Within rev-vdW-DF2, hexagonal B1 P1 (P63/mmc) is found to have a bulk modulus of 72 GPa. Experiment gives B1 P1 (zinc blende, F-43m) a bulk modulus of 174 GPa (powder, 300 K, XRD in diamond anvil cell). Within DFT (r2SCAN), orthorhombic Cr1 O7 Si2 Y1 (Cmme) is found to have a total magnetic moment per atom of 0.27 μB/atom. orthorhombic C2 Ge1 Sn2 (Imm2) was studied in rev-vdW-DF2, where its V/N equals 17.7 Å^3/atom. hexagonal Mg2 Zn1 (P-6m2) was studied in MACE-MPA-0 (machine-learned potential), where its formation energy per atom equals -0.01 eV per atom.